Pb₃MgSnTe₅ (R3m, No. 160) by PBEsol0 → calculated bandgap energy 1.28 eV
Rb₂PdH₆ (Fm-3m, No. 225), uniaxial strain ∥ [110]: +0.8% by r²SCAN → calculated bandgap energy 3.84 eV
Sc₂In₂AlN₅ (R-3m, No. 166), external pressure of 1.5 GPa by HSE06 → calculated bandgap energy 2.58 eV
CaZrN₂ (R-3m, No. 166), external pressure of 4.5 GPa by LC-ωPBE → calculated bandgap energy 6.26 eV
Sn₄S₇O (P1, No. 1) by r²SCAN → calculated bandgap energy 1.99 eV
orthorhombic ruthenium diboride, -0.5% equibiaxial strain in (100) by HSE06 → calculated bandgap energy 0.00 eV [expt.: unstrained RuB2 (orthorhombic layered, puckered boron honeycomb, Pmmn): band gap = 0 eV (metallic, no gap)]
2H-WS2 (P63/mmc), +2.25% shear strain between [11-20] and [0001] by DD-PBE0 → calculated bandgap energy 1.55 eV [expt.: unstrained WS2 (P63/mmc): band gap = 1.4 eV (bulk, indirect)]
CdZn₂S₃ (I-4m2, No. 119), +2.25% equibiaxial strain in (001) by PBE0 → calculated bandgap energy 3.40 eV
CaCdAsH (P6₃mc, No. 186), uniaxial strain ∥ [11-20]: +1.5% by PBEsol → calculated bandgap energy 1.03 eV
HfRuCoZn (F-43m) by PBEsol → calculated bandgap energy 0.00 eV
Ga₃NAs₂ (Imm2, No. 44) by rev-vdW-DF2 → calculated bandgap energy 0.00 eV
Ba3CaH4N4 (I4mm) by PBEsol → calculated bandgap energy 1.45 eV
KAu₂PSe₄ (I222, No. 23), external pressure of 1.5 GPa by GW (G0W0 from r2SCAN) → calculated bandgap energy 1.83 eV
Ta₃Mo₅ (P-4m2, No. 115) by r2SCAN+SOC → calculated bandgap energy 0.00 eV
TlLiCd₃O₄ (Cm, No. 8) by HSE06 → calculated bandgap energy 2.25 eV
AlAsSiSe (P3m1) by r2SCAN+D3(BJ) (remark: doubtful: two programs disagree under rev-vdW-DF2) → calculated bandgap energy 1.15 eV
InAl₃SbAs₃ (P3m1, No. 156) by GW (G0W0 from HSE06) → calculated bandgap energy 1.43 eV
YPdAu₄ (R3m, No. 160) by HSE06 → calculated bandgap energy 0.00 eV
CaTiGa (P4/nmm, No. 129), fixed CaScGa cell by HSE06 → calculated bandgap energy 0.00 eV
NbAg₄ (I4/m, No. 87), -2% equibiaxial strain in (001) by LAK → calculated bandgap energy 0.00 eV
Zr₂HfNbSe₈ (C2/m, No. 12), +2% (100) biaxial strain, out-of-plane dimension fixed by LDA → calculated bandgap energy 0.00 eV
alpha′-CoFe, -2% equibiaxial strain in (111) by HSE06 → calculated bandgap energy 0.00 eV [expt.: unstrained CoFe (phase not stated): band gap = 0 eV (metallic, no gap)]
Cd₃HgZn₂Se₆ (Cm, No. 8) by HSE06 → calculated bandgap energy 1.21 eV
baddeleyite-type hafnium oxide, external pressure of 2 GPa by HSE06 → calculated bandgap energy 5.70 eV [expt.: HfO2 (monoclinic, P21/c) at ambient pressure: band gap = 5.7 eV]